Task: estimate the MACE-MPA-0 (machine-learned potential) result for EuPd2Si2 (space group P4/nmm).
Answer: formation energy -0.79 eV/atom

Q: What does revTPSS give for Al3BN4 (space group R3m)?
A: The volume is 9.4 Å³/atom.

Q: What does DFT-PBEsol give for Sc8ZrN6 (space group R-3)?
A: The density of states within about 0.4 eV of the Fermi level is 0.362 states/eV per atom, the shear modulus (Hill average) is 78.97 GPa, the Young's modulus (Hill average) is 197.9 GPa, the elastic constant C11 is 314.7 GPa, the elastic constant C12 is 77.25 GPa and the elastic constant C13 is 50.37 GPa.

Task: estimate the rSCAN result for LiCu7O4 (space group C2/m) (remark: doubtful).
Answer: hole mass (harmonic mean over directions) 0.529 m_e

Task: estimate the BEEF-vdW result for InB4N2Sb3 (space group R3m).
Answer: formation energy 0.67 eV/atom

Q: What does DFT-HSE06 give for Bi6O8S (space group R-3) (at 7.5 GPa)?
A: The calculated band gap is 2.56 eV.

Task: estimate the MACE-MPA-0 (machine-learned potential) result for NbMo11 (space group Immm) (remark: without LO-TO splitting).
Answer: highest zone-center phonon frequency 250 cm-1

Task: estimate the DFT-PBEsol result for Hf4TiCr (space group Amm2).
Answer: volume 19.0 Å³/atom

Q: What does WC give for InGaAl8As4P6 (space group Pm) (+1.5% biaxial strain in the (001) plane, other dimensions held) (remark: doubtful)?
A: The mean electron effective mass is 0.33 m_e.

Task: estimate the mBEEF result for monoclinic InTaO4 (+2% biaxial strain in the (010) plane).
Answer: mean electron effective mass 1.04 m_e

Task: estimate the DFT-PBEsol result for Fe4CoNi2 (space group Fmm2) (+3% biaxial strain in the (001) plane).
Answer: net magnetic moment 1.87 μB/atom

Task: estimate the MACE-MPA-0 (machine-learned potential) result for V3WFe2 (space group P4/mmm).
Answer: volume 13.1 Å³/atom

Q: What does MEAM (force field) give for Pt4Ni5 (space group I4/mmm) (-0.8% biaxial strain in the (001) plane)?
A: The volume is 12.7 Å³/atom.

Q: What does DFT-HSE06 give for Pb4CdS3Se2 (space group I4/mmm) (+2.4% uniaxial strain along [001])?
A: The calculated band gap is 0.84 eV.

Q: What does PBEsol+SOC give for VFe3 (space group Pm-3n) (remark: doubtful)?
A: The net magnetic moment is 1.30 μB/atom.

Q: What does PBEsol+DMFT give for MoSeTe (space group P-3m1)?
A: The largest lasting moment of a d shell in the paramagnet is 0.000 μB and the largest instantaneous moment of a d shell is 1.772 μB.

Q: What does DFT-PBEsol give for NaMoIn2F6 (space group P4/mmm) (P4/mmm order with 67% unlike pairs)?
A: The net magnetic moment is 0.30 μB/atom.

Q: What does r2SCAN+rVV10 give for HfMo2Se4Te2 (space group Cm)?
A: The volume is 23.7 Å³/atom.

Task: estimate the MS2 result for Ir (-1.5% biaxial strain in the (110) plane).
Answer: density of states within about 0.2 eV of the Fermi level 0.845 states/eV per atom, mean Fermi velocity 8.286 10⁵ m/s, energy relative to the unstrained cell 17.64 meV/atom and mean in-plane stress, positive in tension -13.79 GPa

Task: estimate the DFT-PBEsol result for Ta2Co (space group I4/mcm) (+1% biaxial strain in the (110) plane).
Answer: energy relative to the unstrained cell 2.963 meV/atom and mean in-plane stress, positive in tension 3.062 GPa

Q: What does DFT-r2SCAN give for LaLuP2 (space group P4/mmm)?
A: The elastic constant C33 is 187.8 GPa, the elastic constant C44 is 44.95 GPa, the Poisson's ratio (Hill average) is 0.221, the longitudinal speed of sound in a polycrystal is 4.984 km/s, the transverse speed of sound in a polycrystal is 2.984 km/s and the elastic Debye temperature is 337.5 K.

Q: What does SevenNet-0 (machine-learned potential) give for Ca5Pt4 (space group C2/m)?
A: The lowest optical phonon at the zone centre (negative if imaginary) is 44.97 cm⁻¹.

Q: What does DFT-HSE06 give for TiRhCu2 (space group I4/mmm)?
A: The calculated band gap is 0.00 eV.

Task: estimate the SCAN+rVV10 result for Mg2CdZnS4 (space group P3m1) (P3m1 order with 10% unlike pairs) (remark: doubtful: it includes the strain energy of another functional's geometry).
Answer: formation energy -1.27 eV/atom

Q: What does PBEsol+SOC give for Co6PtPd (space group P4/mmm) (+2.4% uniaxial strain along [110])?
A: The net magnetic moment is 1.38 μB/atom.

Task: estimate the WC result for Ni2Se3 (space group R-3) (-1.5% biaxial strain in the (0001) plane, other dimensions held).
Answer: density of states within about 0.2 eV of the Fermi level 0.599 states/eV per atom

Q: What does HSE06+D3(BJ) give for In3Ga5Se5S3 (space group P3m1) (+1.5% biaxial strain in the (0001) plane)?
A: The calculated band gap is 1.34 eV.

Q: What does revTPSS give for Hf4MnFe3 (space group P4/mmm)?
A: The density of states within about 0.2 eV of the Fermi level is 0.468 states/eV per atom, the spin polarisation near the Fermi level is -39.80 % and the largest spin moment on one atom is 0.468 μB.

Task: estimate the r2SCAN+D3(BJ) result for C4H6N6O3 (space group C2/c) (at 4 GPa).
Answer: volume 8.0 Å³/atom
Experiment gives C4H6N6O3 (C2/c) at ambient pressure a volume of 9.76 Å³/atom (100 K, diffraction).

Task: estimate the PBEsol+DMFT result for Mn2C (space group I4/mcm).
Answer: largest lasting moment of a d shell in the paramagnet 1.090 μB, largest instantaneous moment of a d shell 2.287 μB and mass enhancement of the quasiparticles 2.397

Q: What does DFT-r2SCAN give for Nb2Mo5W5 (space group P2/c)?
A: The density of states within about 0.4 eV of the Fermi level is 0.458 states/eV per atom.

Q: What does PBEsol+D3(BJ) give for Ge2H6O2S (space group Cmcm) (-2.25% uniaxial strain along [010], other dimensions held)?
A: The hole mass (harmonic mean over directions) is 1.397 m_e.